Calculations on Rh2ZnGe (space group Fm-3m) with HSE12s yield a density of states within about 0.2 eV of the Fermi level of 0.298 states/eV per atom and a mean Fermi velocity of 5.661 10⁵ m/s.
Calculations on As_{N} (site 3 of 7) in Sc4In3N7 (space group Imm2) (1 in 14) with DFT (r2SCAN) yield a lattice constant a of 3.284 Å, a lattice constant b of 4.679 Å, a lattice constant c of 23.00 Å, a mean distance from the doped site to its 6 nearest neighbours of 2.532 Å and a change in volume per atom of 5.809 %.
With DFT (r2SCAN), we obtain for a BaRhPdSb2(100) slab (space group P4/nmm) (7.0 Å film) a work function of 3.6 eV.
Calculations on neutral V_{Zr} (site 2 of 2) in ZrO2 (space group C2/m) (36-atom cell, O-rich) with MACE-MPA-0 (machine-learned potential) yield a defect formation energy of 5.2 eV.
With DFT (LDA), we obtain for AlIn3Ga6P10 (space group P1) (remark: doubtful: it includes the strain energy of another functional's geometry) an energy of mixing from In2Ga3P5 and Al2Ga3P5 in the Imm2 structure of -0.119 meV/atom.
Calculations on CdI2-type HfTe2 with r²SCAN+rVV10 yield a lattice constant a of 3.973 Å and a lattice constant c of 6.764 Å. Measurements on HfTe2 (P-3m1) find a = 3.951, c = 6.658 Å.
With hybrid DFT (HSE06), we obtain for a CdHg2SSe2(100) slab (space group Cmc2_1) (12.8 Å film) a computed smallest direct gap of 1.533 eV.
With MACE-MPA-0 (machine-learned potential), we obtain for a neutral Al-on-P antisite (site 7 of 8) in Ga3Al5P8 (space group R3m) (48-atom cell, from the pure elements) a defect formation energy of 2.8 eV.
With DFT (r2SCAN), we obtain for B_{O} in La2Y2Ge2O (space group I4/mmm) (1 in 5) a substitution energy of 6.3 eV.
With vdW-DF2, we obtain for a Pb2RuBiO6(001) slab (space group P2_1/c) (16.6 Å film) (remark: not the ground state) a density of states within about 0.2 eV of the Fermi level of 0.205 states/eV per atom, a spin polarisation near the Fermi level of 7.97 % and a largest spin moment on one atom of 1.814 μB.
With DFT (r2SCAN), we obtain for Fe substituting for Ga in SC16 GaAs (space group Pa-3) (1 in 16) a net spin moment of the cell of 4.928 μB and a largest spin moment on one atom of 3.515 μB.
With DFT (r2SCAN), we obtain for Cd_{Ni} in Cr3Si-type V3Ni (1 in 8) a substitution energy of 2.3 eV.
Calculations on a LaRhAsF(101) slab (space group P4/nmm) (10.9 Å film) with DFT (r2SCAN) yield a density of states within about 0.2 eV of the Fermi level of 0.327 states/eV per atom.
With PET-OMat-S (machine-learned potential), we obtain for ZrAgSn2 (space group P4/mmm) a volume of 22 Å³ per atom.
With DFT (r2SCAN), we obtain for a FrAsH(010) slab (space group C2/m) (8.6 Å film) an ionization potential of 2.5 eV.
With DFT-PBEsol, we obtain for a MnFe2Ni(11-20) slab (space group P-6m2) (3.7 Å film) (remark: doubtful: the cells may differ in a second way, such as a distortion that only some of them made, so their differences needn't come from the stated change) a net moment of 2.0 μB per atom.